{"compound": "MoPdPt", "space_group": "Cmmm", "method": "r2SCAN+SOC", "heat of formation [eV/atom]": -0.22}
{"compound": "SeTe", "space_group": "C2/m", "system": "(001) biaxial strain, ε = +2%", "method": "optPBE-vdW", "volume per atom [Å³ per atom]": 32.4}
{"compound": "CrSn2O6", "space_group": "P4_2/mnm", "method": "DFT (PBEsol)", "volume per atom [Å³ per atom]": 11.2}
{"compound": "Co2VSi2", "space_group": "I4/mmm", "method": "hybrid DFT (HSE06)", "νH": 0.313, "longitudinal wave velocity of the polycrystalline aggregate [km s⁻¹]": 7.304, "transverse wave speed cT in a polycrystalline solid [km s⁻¹]": 3.812, "θD from elastic constants [K]": 556.0}
{"compound": "Ag2ZnSiTe4", "space_group": "I-4", "method": "DFT (PBEsol)", "volume per atom [Å³ per atom]": 29.0}
{"compound": "Y6Al3O2", "space_group": "I4/mmm", "method": "DFT (r2SCAN)", "density ρ [g/cm3]": 4.154, "average nearest-neighbour interatomic distance [Å]": 2.544, "a [Å]": 4.648, "cell length c [Å]": 23.92, "avg. 1NN shell distance (Al site) [Å]": 3.181}
{"compound": "HSbTe2", "space_group": "C2/m", "method": "rev-vdW-DF2", "absorption index k at 193 nm": 1.408}
{"compound": "GeSi7C2", "space_group": "Cm", "system": "lattice parameters set to SnSi7C2 values", "method": "GFN1-xTB (tight binding)", "remark": "doubtful: the gap is so narrow that the bands may be crossed or inverted", "theoretical energy band gap [eV]": 0.05}
{"compound": "Hf2TiCrN4", "space_group": "Imma", "system": "ordering with Imma symmetry, 62% of pairs unlike", "method": "SOGGA11", "remark": "doubtful: it includes the strain energy of another functional's geometry", "energy relative to the ordered Cmmm structure [meV per atom]": -5.572}
{"compound": "Cd7S2SeTe4", "space_group": "R3m", "method": "DFT (PBEsol)", "heat of formation [eV/atom]": -0.33}
{"compound": "VNi2Te6", "space_group": "C2/m", "system": "under an applied pressure of 3 GPa", "method": "rVV10", "net magnetization [μ_B/atom]": 0.19}
{"compound": "antimony(III) telluride", "space_group": "R-3c", "method": "DFT (r2SCAN)", "volume per atom [Å³ per atom]": 36.2, "measured": "Sb2Te3 (R-3m): volume = 31.24 Å³/atom (diffraction)"}
{"compound": "CrPt5", "space_group": "Pm", "method": "vdW-DF-C09", "mean density of states in a window of roughly ±0.4 eV centred on EF [states/eV per atom]": 1.264, "largest atomic spin magnetic moment [μ_B]": 2.581}
{"compound": "Ru12Al2In", "space_group": "I4/m", "method": "DFT (PBEsol)", "remark": "doubtful: the average over energy may be far from the value at the Fermi level itself, and can even change the other way", "mean density of states in a window of roughly ±0.4 eV centred on EF [states/eV per atom]": 1.150}
{"compound": "C2H3AuClN", "space_group": "P2_1/m", "system": "under an applied pressure of 0.5 GPa", "method": "r2SCAN+D3(BJ)", "frequency of the lowest Γ-point optical mode (negative values denote imaginary frequencies) [cm^-1]": 26.69}
{"compound": "RbSc2TlSe4", "space_group": "P-6m2", "method": "PET-OMAD-S (machine-learned potential)", "remark": "without LO-TO splitting", "top zone-centre optical mode [cm^-1]": 284}
{"compound": "ZnHg3P8", "space_group": "C2/m", "method": "MS-PBEl", "mean density of states in a window of roughly ±0.4 eV centred on EF [states/eV per atom]": 0.160}
{"compound": "C3HClTe3", "space_group": "P2_1/c", "method": "r2SCAN+D3(BJ)", "shortest H–X distance (X in the first shell) [Å]": 1.084, "maximum first-shell bond length around hydrogen [Å]": 1.084}
{"compound": "CoSb2O6", "space_group": "P-31m", "method": "DFT (r2SCAN)", "net magnetization [μ_B/atom]": 0.33}
{"compound": "Zr4NbN4", "space_group": "I4/m", "system": "lattice parameters set to Ti4NbN4 values", "method": "DFT (PBEsol)", "c33 [GPa]": 1170, "c44 [GPa]": 126.8, "νH": 0.323, "longitudinal wave velocity of the polycrystalline aggregate [km s⁻¹]": 9.297, "transverse wave speed cT in a polycrystalline solid [km s⁻¹]": 4.752, "θD from elastic constants [K]": 724.8}
{"compound": "ZrTi3O8", "space_group": "Pm", "method": "hybrid DFT (HSE06)", "theoretical min. direct gap [eV]": 4.258}
{"compound": "dry ice (carbon dioxide)", "method": "HSE06+D3", "remark": "doubtful", "hole conductivity effective mass (directional harmonic mean) [m0]": 5.047}
{"compound": "Al3B3N4P2", "space_group": "P3m1", "method": "DFT (LDA)", "theoretical energy band gap [eV]": 0.00}
{"compound": "CuBiO2", "space_group": "P2_1/m", "method": "DFT (LDA)", "theoretical min. direct gap [eV]": 1.301}